With r²SCAN-L, we obtain for Ru₂MnV (P4/mmm, no. 123) a theoretical bandgap of 0.00 eV. Calculations on nickel monoboride (P2₁/m, no. 11) with r2SCAN meta-GGA yield a V/N of 7.9 A^3/atom. When NiB (Cmcm) is measured, the volume is 8.02 Å³/atom (diffraction). With PET-OMat-S (machine-learned potential), we obtain for cadmium(II) selenide (Fm3̄m, no. 225) (remark: without LO-TO splitting) a highest phonon wavenumber at q = 0 (without LO–TO splitting) of 79 cm⁻¹. When CdSe (wurtzite, P63mc) is measured, the zone-centre TO phonon is 170 cm⁻¹ (E1). Calculations on Al₅GaN₅As (Cm, no. 8) with GGA-PBEsol yield a V/N of 12.1 A^3/atom. With PBEsol+DMFT, we obtain for RuIrGe (P6̄2m, no. 189) a largest local d moment surviving at long times in the paramagnet of 0.278 μB, a largest equal-time local magnetic moment of any d shell of 1.542 μB and a quasiparticle mass renormalization of 1.228. With GGA-PBEsol, we obtain for Ag₂MgSc₃ (P4/mmm, no. 123) a C33 of 68.77 GPa, a C44 of 52.04 GPa, a free-carrier plasma energy averaged over all directions of 3.925 eV, an intraband plasma energy for polarisation parallel to the basal plane of 3.996 eV, a Drude plasma energy ħω_p along the c axis of 3.780 eV and a bulk resistivity × MFP, directional mean of 12.04 10⁻¹⁶ Ω m². With r2SCAN meta-GGA, we obtain for ordered ZrCuGa₀.₅Al₀.₅ (P6̄m2, no. 187) a density of 6.756 g/cm3, an avg. NN distance rNN of 2.597 Å, a unit-cell edge length a of 4.220 Å, a unit-cell edge length c of 6.474 Å and an average nearest-neighbor distance at the 11-coordinate Cu site of 2.849 Å. With TM, we obtain for VGaF6 (R-3) a max. atomic spin moment ms of 1.830 μB. With rVV10, we obtain for ordered HgTeSe₀.₅S₁.₅ (Cm, no. 8) an ω_max(Γ) of the simulation cell of 305.9 cm⁻¹. Calculations on AlAg₂LiF₆ (Fm3̄m, no. 225) with r2SCAN meta-GGA (remark: doubtful) yield a directionally averaged hole effective mass (harmonic mean) of 2.678 m_0. With r2SCAN meta-GGA, we obtain for SnGa₂ZnN₄ (I4̄, no. 82) a V/N of 12.4 A^3/atom. With GGA-PBEsol, we obtain for GaInS2 (R-3m) (remark: without LO-TO splitting) a highest phonon wavenumber at q = 0 (without LO–TO splitting) of 282 cm⁻¹. With r2SCAN meta-GGA, we obtain for AlGa₃N₃As (P3m1, no. 156) an E_f of -0.49 eV per atom. With MACE-MPA-0 (machine-learned potential), we obtain for Mg₄OTe₃ (R3m, no. 160) (remark: without LO-TO splitting) a highest phonon wavenumber at q = 0 (without LO–TO splitting) of 551 cm⁻¹. Calculations on BiSrBaSbO₆ (Cm, no. 8) with GGA-PBEsol yield a lowest ω_opt(Γ) (< 0 if imaginary) of 24.44 cm⁻¹, a direction-averaged optical dielectric constant of 5.351 and a mean long-wavelength refractive index of 2.313. Calculations on La2Mn2O3Te2 (I4/mmm) (-1.6% biaxial strain in the (100) plane) with MACE-MPA-0 (machine-learned potential) yield a total energy per atom referenced to zero strain of 4.012 meV atom⁻¹ and a mean in-plane normal stress in the tension-positive convention of -2.002 GPa. Calculations on ZrSn₃Se₈ (P3̄m1, no. 164) with SOGGA (remark: doubtful: it includes the strain energy of another functional's geometry) yield an E_f of -0.60 eV per atom. With SevenNet-0 (machine-learned potential), we obtain for Ga₂La₄O (I4/mmm, no. 139) an E_f of -1.18 eV per atom. Calculations on In₄ZnAs₄S (R3m, no. 160) with r²SCAN+D4+SOC (remark: doubtful: it includes the strain energy of another functional's geometry) yield an E_f of -0.45 eV per atom. With GGA-PBEsol, we obtain for LiSrAs (P6₃/mmc, no. 194) an E_f of -1.04 eV per atom. With r2SCAN meta-GGA, we obtain for In₂Al₂AsBi₃ (P3m1, no. 156) an E_f of -0.10 eV per atom. Calculations on Al₂GaZnCd (I4mm, no. 107) with SCAN (remark: doubtful: it includes the strain energy of another functional's geometry) yield an E_f of 0.07 eV per atom. Calculations on ordered In₀.₆Ga₀.₄As₀.₂Sb₀.₈ (Imm2, no. 44) with PET-MAD-S 1.6 (machine-learned potential) yield a bulk modulus B of 47 GPa. With HSE03, we obtain for Al₂Ti (Cmmm, no. 65) (biaxial ε∥ = -3%, (100) plane) (remark: without LO-TO splitting) a highest phonon wavenumber at q = 0 (without LO–TO splitting) of 389 cm⁻¹.